First-principles data

We ran MS0 on hexagonal AuMo4GeC2 [P-6m2] (-2.4% uniaxial strain along [11-20]) and found that its density of states within about 0.2 eV of the Fermi level is 0.551 states/eV per atom.
When SiO2 [Ia-3d] (+0.75% biaxial strain in the (111) plane) is calculated with DFT-r2SCAN, the volume is 17.3 Å³/atom. Experimentally, unstrained SiO2 (P3121) has a volume of 12.58 Å³/atom (diffraction).